Calculated properties

Crystal; Symmetry; Theory; min. optical phonon freq. at Γ (imag. as negative) [cm^-1]; Lattice thermal conductivity at 300 K, averaged over x, y and z [W/(m·K)]; κph(300 K) perpendicular to the c axis [W/(m·K)]; κph ∥ c at 300 K [W/(m·K)]; Lattice thermal conductivity (κxx + κyy + κzz)/3 at 300 K with one isotope per element [W/(m·K)]; lab value
wurtzite CdS; P63mc, No. 186; PBEsol; 41.82; 14.51; 14.31; 14.90; 15.27; thermal conductivity 20 W/(m K) (283 K, handbook value), thermal conductivity 14 W/(m K) (greenockite, in the basal plane), thermal conductivity 16 W/(m K) (greenockite, along c)